First-principles data

* spinel CdRh2O4: DFT (PBE) (remark: doubtful) static k value 13.2
* Fe2Ni3 (P-3m1, trigonal): EAM (force field) elastic stiffness c44 10.09 GPa, VRH Poisson's ratio 0.405
* WMoO6 (Pmm2, orthorhombic), +3% strain applied along the [100] axis: DFT (PBE) maximum first-shell bond length around tungsten 1.955 angstrom, average strain perpendicular to the loading direction -0.684 %
* LuCu4Al8 (I4/mmm, tetragonal): r2SCAN meta-GGA ΔHf -0.32 eV per atom
* ZrSnTe4, isolated sheet: HSE06 hybrid DFT (remark: doubtful: this k-mesh is coarse for a metal) E_vac − EF 5.34 eV
* face-centered cubic rhodium: DFT (PBEsol) volume 13.4 A^3/atom; vs expt.: volume 13.75 Å³/atom (diffraction)
* Hg5S3Se2 (R3m, rhombohedral): DFT (PBE) computed bandgap 0.00 eV
* BaSrCuO3 (Imm2, orthorhombic): DFT-LDA D(E) averaged from about 0.2 eV below to about 0.2 eV above EF 0.119 states/eV per atom
* zinc-blende ZnO: DFT (PBE) (remark: doubtful) computed bandgap 0.71 eV; vs expt.: band gap 3.27 eV (zinc blende)
* orthorhombic zinc germanium nitride: DFT-LDA computed direct band gap 2.188 eV; vs expt.: band gap 3.3 eV (approximate value)
* AlInGa2O6 (P-3m1, trigonal): DFT (PBEsol) computed direct band gap 2.212 eV
* GeBi3InSe7 (P3m1, trigonal): r2SCAN meta-GGA hole conductivity effective mass (directional harmonic mean) 0.492 m₀
* TaVCo6 (P-6m2, hexagonal), at 4 gigapascals: r2SCAN meta-GGA volume 11.0 A^3/atom
* Mg2Lu (P63/mmc): WC (remark: without LO-TO splitting) ω_max(Γ) 233 cm-1
* Ba2Mn3As2O2 (I-4m2), -1% uniaxial strain along [110]: DFT (PBEsol) magnetic moment per atom 0.46 Bohr magnetons per atom
* rubidium aluminate (Fd-3m, cubic): DFT (PBE) unit-cell parameter a 8.115 angstrom, calculated density 3.591 g/cm3, mean nearest-neighbour distance 2.159 angstrom; vs expt.: a = 7.91 Å (diffraction)
* cubic strontium titanate (Pm-3m, cubic): DFT (PBEsol) volume 11.7 A^3/atom; vs expt.: volume 11.85 Å³/atom (diffraction)
* SnSi3C2Ge2 (Cm, monoclinic): DFT (PBEsol) (remark: doubtful: it includes the strain energy of another functional's geometry) ΔHf 0.19 eV per atom
* In2GaAlO6 (R3, rhombohedral), +3% strain applied along the [11-20] axis: DFT (PBEsol) strain energy 7.374 meV atom⁻¹, applied uniaxial stress (σ > 0 for tension) 7.644 GPa
* CdSn3Cu2O6 (P4mm, tetragonal): PBE+D3(BJ) magnetic moment per atom 0.02 Bohr magnetons per atom
* W2HfSnSe8 (C2/m, monoclinic), same cell size and shape as W2HfSnS8: DFT (PBEsol) D(E) averaged from about 0.4 eV below to about 0.4 eV above EF 0.426 states/eV per atom
* magnesium orthogermanate (P-3m1, trigonal): rigid-ion Morse (force field) G_VRH 47.98 GPa, E_VRH 125.4 GPa, elastic stiffness c11 146.3 GPa, elastic stiffness c12 79.89 GPa, elastic stiffness c13 62.09 GPa, elastic stiffness c33 308.1 GPa; vs expt.: Mg2GeO4 (spinel, Fd-3m): shear modulus 110 GPa (single crystal, 298 K)
* MgAu4Sn (F-43m), on the lattice of MgCu4Sn: optB88-vdW computed bandgap 0.00 eV
* PbTi2SnO6 (P4/mmm): PW91 computed bandgap 1.25 eV